DFT-LDA predicts that cubic GaIr4LiO8 (space group F-43m) has a calculated E_g (direct) of 0.228 eV.

When GeTe (R3m) is measured, the shear modulus is 20 GPa (resonant ultrasound spectroscopy at room temperature). When GeTe (rhombohedral, R3m) is measured, the Young's modulus is 58.5 GPa (ceramic, 300 K, derived from ultrasonic sound velocities). r2SCAN meta-GGA predicts that cubic GeTe has an arithmetic mean of the Voigt and Reuss shear moduli of 45.48 GPa, a Hill-averaged Young's modulus of 105.7 GPa, a second-order elastic constant C11 of 158.9 GPa, a second-order elastic constant C12 of -1.13 GPa and a second-order elastic constant C44 of 30.57 GPa.

WC gives monoclinic ordered PbS0.25Se0.25Te0.5 (space group C2/m) a calculated E_g (direct) of 0.349 eV.

HSE06@PBE gives rhombohedral ordered In0.5GaAl0.5S3 (space group R3) a calculated bandgap of 2.0 eV.

DFT (PBE) gives trigonal CoO4P (space group P3_121) a formation energy per atom of -1.6 eV/atom.

Stillinger-Weber (force field) predicts that monoclinic ordered ZnSe0.5Te0.5 (space group P2) (remark: doubtful: it relaxed to a cell whose proportions differ from the given one's by over 8%) has a bulk modulus of 93 GPa.

DFT-LDA predicts that LaYSc2O6 (space group R32) (remark: doubtful: it includes the strain energy of another functional's geometry) has a formation energy per atom of -3.9 eV/atom.

PBE+D3(BJ) predicts that monoclinic ordered ZnS0.1Se0.8Te0.1 (space group Cm) (-1% (001) biaxial strain) has an elastic strain energy of 1.470 meV per atom and a mean in-plane normal stress in the tension-positive convention of -1.045 GPa.

LAK gives cubic BaHfO6SnSr (space group F-43m) a formation energy per atom of -3.2 eV/atom.

SevenNet-l3i5 (machine-learned potential) predicts that orthorhombic Ge4Ir5Ni3 (space group Pmm2) (remark: doubtful: it relaxed to a cell whose proportions differ from the given one's by over 8%) has a formation energy per atom of -0.2 eV/atom.

PET-OMat-S+D3(BJ) (machine-learned potential) predicts that trigonal C2SiZr (space group P3m1) (remark: without LO-TO splitting) has a top zone-centre optical mode of 843 1/cm.

PBEsol+U predicts that rhombohedral BiMn2O6Sb (space group R3) (ferromagnetic (0001) planes stacked antiferromagnetically) has a highest spin moment of any atom of 4.532 μ_B and a total energy relative to the ferromagnetically initialized calculation of 200.8 meV per Mn atom.